{"compound": "B3AlNP3", "space_group": "Amm2, orthorhombic", "method": "GFN1-xTB (tight binding)", "min. optical phonon freq. at Γ (imag. as negative) [cm-1]": 169.8}
{"compound": "Ca2SeF2", "space_group": "P-3m1, trigonal", "method": "HSE06+BSE", "refractive index at λ = 589 nm from the Bethe–Salpeter equation": 2.078}
{"compound": "Ga2In4P5As", "space_group": "P3m1", "method": "PBEsol", "remark": "doubtful: the gap is so narrow that the bands may be crossed or inverted", "computed Eg [eV]": 0.1}
{"compound": "Zn5Ir6Al", "space_group": "Immm, orthorhombic", "method": "r2SCAN", "density [g/cc]": 15.45, "mean distance to the closest neighbouring atom [Å]": 2.586, "a [Å]": 4.240, "unit-cell edge length b [Å]": 6.008, "length of lattice vector c [Å]": 12.72, "mean first-shell distance at the Zn site [Å]": 2.725}
{"compound": "Ti2NbAl", "space_group": "P4/mmm, tetragonal", "method": "HSE12s", "computed Eg [eV]": 0.0}
{"compound": "C8H12O4", "space_group": "P-1, triclinic", "system": "4 GPa", "method": "rVV10", "cell volume per atom [A^3/atom]": 7, "measured": "C8H12O4 (P-1) at ambient pressure: volume 8.83 Å³/atom (296 K, diffraction)"}
{"compound": "MnO4", "space_group": "P2/m, monoclinic", "system": "without spin polarization", "method": "rev-vdW-DF2", "a [Å]": 4.521, "unit-cell edge length b [Å]": 2.595, "length of lattice vector c [Å]": 4.577, "density [g/cc]": 3.865, "mean distance to the closest neighbouring atom [Å]": 1.602}
{"compound": "RbSeO4", "space_group": "P-1", "method": "MACE-MPA-0 (machine-learned potential)", "formation energy per atom [eV atom⁻¹]": -1.1}